* ordered SrBiO2Br0.5Cl0.5 (No. 38), (001) biaxial strain, ε = -2.25%: PET-MAD-S 1.6 (machine-learned potential) mean atomic volume 20.2 Å³ per atom
* TaCo (No. 221): r2SCAN meta-GGA (remark: not the ground state) mean atomic volume 14.5 Å³ per atom
* In3GaO6 (R3), -2% biaxial strain in the (0001) plane: GGA-PBE mean atomic volume 12.1 Å³ per atom
* PdCoOSe (No. 160), under uniaxial strain of -0.75% in the [0001] direction: GGA-PBEsol mean atomic volume 13.7 Å³ per atom
* Zn2HfSnO6 (No. 146), at p = 8 GPa: GGA-PBEsol mean atomic volume 10.9 Å³ per atom
* Fe2Co3Pt3 (No. 99): GGA-PBEsol mean atomic volume 12.5 Å³ per atom
* NiC3N4 (I-42m), at 4 GPa: rev-vdW-DF2 mean atomic volume 6.4 Å³ per atom
* vanadium metal (V) (No. 229): MACE-MPA-0 (machine-learned potential) mean atomic volume 13.2 Å³ per atom; vs experimental value: volume 13.72 Å³/atom (diffraction)
* Na2SeO3 (P321), +0.75% biaxial strain in the (0001) plane: PET-OMat-S (machine-learned potential) mean atomic volume 15.2 Å³ per atom; vs experimental value: unstrained Na2SeO3 (P21/c): volume 14.03 Å³/atom (293 K, diffraction)
* NaLiAl2O4 (Pc), -2% biaxial strain in the (100) plane: GGA-PBE mean atomic volume 11.4 Å³ per atom
* MoSeTe (P-6m2): DFT-LDA mean atomic volume 21.9 Å³ per atom
* IrCoAl2 (No. 225): r2SCAN meta-GGA mean atomic volume 12.5 Å³ per atom